Calculated properties

Task: estimate the optB88-vdW result for N (C222₁) (external pressure of 1 GPa).
Answer: volume 17.1 A^3/atom

Task: estimate the GFN1-xTB (tight binding) result for In₅P₄Sb (I4̄).
Answer: volume 27.8 A^3/atom

Q: What does r2SCAN meta-GGA give for TeAsBr (P63mc)?
A: The CBM effective mass is 0.25 m_0.

Q: What does PET-OMat-S (machine-learned potential) give for Ru₃TaGe₂ (P4/mmm)?
A: The lowest optical phonon frequency at Γ (imaginary shown as negative) is 56.44 cm-1.

Q: What does r2SCAN meta-GGA give for KMg₄SbBi₂ (P4/mmm)?
A: The lowest optical phonon frequency at Γ (imaginary shown as negative) is 42.85 cm-1.

Task: estimate the GGA-PBEsol result for NaLaAuAs (F-43m).
Answer: ΔHf -0.78 eV/atom

Q: What does r2SCAN meta-GGA give for In₆Ir (P4/mmm) ((110)-plane biaxial strain: +3%, cell clamped out of plane) (remark: doubtful: two programs disagree under PBEsol)?
A: The energy relative to the unstrained structure is 14.50 meV atom⁻¹.

Q: What does DFT-LDA give for HgZn3Te4 (R3m)?
A: The ΔHf is -0.34 eV/atom.

Q: What does MACE-MPA-0 (machine-learned potential) give for Ga₂InN₂As (Imm2) ((001) in-plane biaxial strain of +0.75%) (remark: doubtful: it relaxed to a cell whose proportions differ from the given one's by over 8%)?
A: The lowest optical phonon frequency at Γ (imaginary shown as negative) is 63.02 cm-1.

Q: What does DFT-LDA give for AgBaSbSe₃ (P2₁/m)?
A: The CBM effective mass is 0.25 m_0.

Task: estimate the WC result for ZnLiAs (P6₃/mmc).
Answer: directional harmonic mean hole mass ⟨1/mh*⟩⁻¹ 0.150 m_0

Task: estimate the HSE06 hybrid DFT result for scheelite-type MoCaO₄ (I4₁/a) (+1% uniaxial strain parallel to [001]).
Answer: theoretical minimum vertical band gap 4.893 eV
In experiments on unstrained MoCaO4 (tetragonal scheelite, I41/a), the band gap is 4.5 eV (single crystal, optical absorption).

Task: estimate the MACE-MPA-0 (machine-learned potential) result for MgGa2HfO6 (R3).
Answer: B0 159 GPa

Q: What does r2SCAN meta-GGA give for Ni₄ZrHf₂Sb₄ (I4̄2m)?
A: The volume is 19.9 A^3/atom.

Q: What does GGA-PBEsol give for GaPdMg (P6̄m2)?
A: The theoretical energy band gap is 0.00 eV.

Q: What does GGA-PBEsol give for AlCo₂Ta (P4/mmm)?
A: The DOS near EF (about ±0.2 eV) is 0.720 states/eV per atom, the mean Fermi speed is 3.682 10⁵ m/s, the shear modulus (VRH average) is 101.0 GPa, the Hill-averaged Young's modulus is 262.2 GPa, the elastic stiffness constant C11 is 336.1 GPa and the elastic stiffness constant C12 is 152.7 GPa.

Q: What does PET-OMat-S (machine-learned potential) give for Ca3S2Te (P-3m1)?
A: The lowest optical phonon frequency at Γ (imaginary shown as negative) is 90.05 cm-1, the average κL at room temperature is 4.439 W m⁻¹ K⁻¹, the κL (⊥ c, 300 K) is 4.873 W m⁻¹ K⁻¹, the lattice thermal conductivity parallel to c (300 K) is 3.571 W m⁻¹ K⁻¹ and the average κL at room temperature (isotopically pure) is 4.557 W m⁻¹ K⁻¹.

Q: What does r2SCAN meta-GGA give for Mo₂NbSe₂Te₄ (P3m1) ((0001) in-plane biaxial strain of -4.5%)?
A: The DOS near EF (about ±0.2 eV) is 0.436 states/eV per atom.

Q: What does PET-OMat-S (machine-learned potential) give for AlB3As2P2 (Fmm2)?
A: The isotropic aggregate VP is 7.922 km s⁻¹, the transverse elastic wave velocity in the polycrystal is 4.839 km s⁻¹ and the ΘD (elastic) is 645.3 K.

Task: estimate the HISS result for Al₈CdCaO₁₄ (C2).
Answer: theoretical minimum vertical band gap 6.197 eV

Q: What does r2SCAN meta-GGA give for Bi₂Sr₂Ba (P3̄m1)?
A: The lowest optical phonon frequency at Γ (imaginary shown as negative) is 50.78 cm-1.

Task: estimate the evGW@r²SCAN result for Cd₂MgS₂Te (P3m1).
Answer: theoretical minimum vertical band gap 1.370 eV

Task: estimate the DFT-LDA result for Zr4Rh4BiSb3 (P-43m).
Answer: volume 20.5 A^3/atom

Task: estimate the DFT-LDA result for Cu₂MgSiSeTe₃ (Cm).
Answer: ΔHf -0.30 eV/atom